DFT results

DFT-r2SCAN gives Cs2AgMoCl6 in Fm-3m a calculated band-gap energy of 1.73 eV.
r2SCANh predicts that Na6MgTiO4(N3)4 in P2/m, monoclinic has a calculated band-gap energy of 2.78 eV.
As measured, Cs2PdBr6 (Fm-3m) has a band gap of 1.6 eV (vacancy-ordered perovskite, direct). DFT-HSE06 gives vacancy-ordered double perovskite Cs2PdBr6 a calculated band-gap energy of 1.51 eV.
DFT-HSE06 predicts that K3Au3Bi2 in P63mc, hexagonal has a calculated band-gap energy of 1.44 eV.
DFT-r2SCAN gives BaPtO3 in P63mc a calculated band-gap energy of 2.39 eV.
DFT-HSE06 predicts that BiIrSe in Pmn21 has a calculated band-gap energy of 0.16 eV.
DFT-HSE06 predicts that ZrNiSi in Pnma, orthorhombic has a calculated band-gap energy of 0.00 eV.
DFT-r2SCAN predicts that LiMnCrF6 in P42nm, tetragonal has a calculated band-gap energy of 2.48 eV.
DFT-HSE06 predicts that NaB3O5 in C2, monoclinic has a calculated band-gap energy of 6.31 eV.
When RbCaF3 (Pm-3m) is measured, the band gap is 10.9 eV. r2SCAN+rVV10 gives cubic RbCaF3 a calculated band-gap energy of 7.43 eV.
DFT-r2SCAN gives BaSrIn2Sn2 in P63/mmc a calculated band-gap energy of 0.00 eV.
DFT-HSE06 gives Ca2ScInSe4 in Cmmm, orthorhombic a calculated band-gap energy of 1.06 eV.
DFT-r2SCAN gives CaCdC in F-43m, cubic a calculated band-gap energy of 0.00 eV.
DD-r2SCANH predicts that Be(BF4)F in Cmc21, orthorhombic has a calculated band-gap energy of 15.71 eV.
DFT-HSE06 gives KPtAs in P21/c a calculated band-gap energy of 0.00 eV.
Experimentally, KSnAs (P63mc) has an optical gap of 0.65 eV (from a Tauc plot for an indirect gap, at an unstated temperature, by diffuse reflectance). DFT-HSE06 predicts that KSnAs in P63mc has a calculated band-gap energy of 0.83 eV.
GW (G₀W₀@r2SCAN) gives perovskite ThTaN3 (start: r²SCAN) a calculated band-gap energy of 0.66 eV.
DFT-PBE gives LuBi2O4Cl in P4/mmm, tetragonal a calculated band-gap energy of 1.29 eV.
DFT-r2SCAN gives MgNiRh2B in P4/mbm, tetragonal a calculated band-gap energy of 0.00 eV.
Measurements on MnTe (P63/mmc) find a band gap of 1.3 eV (roughly, an indirect gap, at liquid-helium temperature, on a bulk sample). DFT-HSE06 gives NiAs-type MnTe a calculated band-gap energy of 1.32 eV.
evGW0 gives KPtTlH6 in F-43m, cubic a calculated band-gap energy of 4.42 eV.
DFT-HSE06 gives Pb2Mg(BO3)2 in R-3m, rhombohedral a calculated band-gap energy of 3.40 eV.
DD-r2SCANH with spin-orbit coupling predicts that CuZnGaS3 in C2221, orthorhombic has a calculated band-gap energy of 2.59 eV.
DFT-r2SCAN predicts that NdMnRhGe2 in I-4m2, tetragonal (remark: 4f levels left out) has a calculated band-gap energy of 0.00 eV.
DFT-PBEsol gives LaRh3Ga2 in P6/mmm, hexagonal a calculated band-gap energy of 0.00 eV.
DFT-HSE06 gives RbK3ZnO3 in P1, triclinic a calculated band-gap energy of 3.03 eV.
rev-vdW-DF2 predicts that InSbS3 in Pnma has a calculated band-gap energy of 1.28 eV.
DFT-HSE06 predicts that Li3PS4 in I-42m, tetragonal has a calculated band-gap energy of 4.03 eV.
r2SCAN+U predicts that BaNi2F6 in P-31m, trigonal has a calculated band-gap energy of 5.08 eV.
DFT-HSE06 gives RbGe2Br5 in Ama2, orthorhombic a calculated band-gap energy of 2.96 eV.
DFT-r2SCAN predicts that MnCoH3 in Pm-3m, cubic has a calculated band-gap energy of 0.00 eV.
DFT-HSE06 gives LuPaO4 in C2/m, monoclinic a calculated band-gap energy of 4.52 eV.